[vdW-DF2] Sn3Br2I4 (P-3m1, #164), substitutional Se on the Br site, 12.5% Se doping: theoretical largest gap near EF = 1.694 eV, theoretical highest occupied to lowest unoccupied eigenvalue gap = 0.021 eV
[AM05] PtZn2Al (P6_3/mmc, #194), substitutional Ge on the Al site, site fraction 1/8 (remark: doubtful: it includes the strain energy of another functional's geometry): substitutional energy = 0.70 eV
[r²SCAN] Si6C5Ge (C222, #21), substitutional B on the C site (site 3 of 3), site fraction 1/20: lattice parameter a = 4.552 angstrom, unit-cell parameter b = 13.75 angstrom, lattice parameter c = 4.551 angstrom, average of the 4 shortest interatomic distances from the doping site = 1.999 angstrom, relative change in volume per atom = 0.615 %
[mBEEF] TiIrCoAl (P4mm): DOS within ~0.4 eV of EF = 0.729 states/eV per atom
[HISS] Sc3CuAl2 (101) surface (P4/mmm, #123), d_slab = 6.1 Å (remark: doubtful: it includes the strain energy of another functional's geometry): γ_surf = 1.56 J m-2
[PET-MAD-S 1.6 (machine-learned potential)] PbGeSi7C (Pm, #6): E_form = 0.29 eV per atom
[LDA] InAl7As7Sb (Cm, #8), substitutional P on the As site (site 1 of 7), site fraction 1/21 (remark: doubtful: it includes the strain energy of another functional's geometry): substitutional energy = -0.18 eV
[HSE06] TaVPt2 (C2/m, #12): DOS within ~0.4 eV of EF = 0.584 states/eV per atom, formation energy referenced to the Pmma phases of VPt and TaPt = -35.26 meV per atom
[RS-DDH] SiO2 (C2/c, #15): theoretical largest gap near EF = 10.11 eV, theoretical highest occupied to lowest unoccupied eigenvalue gap = 10.11 eV; vs observed: SiO2 (P3221): optical gap = 9.65 eV (low-loss EELS onset)
[TASK] CdInSbSe (R3m), (11-20) surface, 11.2 Å film: electron affinity = 3.39 eV
[PBEsol] K2PtBr4 (P4/mmm, #123), substitutional S on the Br site, site fraction 1/16 (remark: doubtful: the result may have an error that comes from the set-up or the analysis): largest on-site spin moment = 0.351 Bohr magnetons
[LDA] InSnSe3 (P-1, #2): DOS within ~0.2 eV of EF = 0.264 states/eV per atom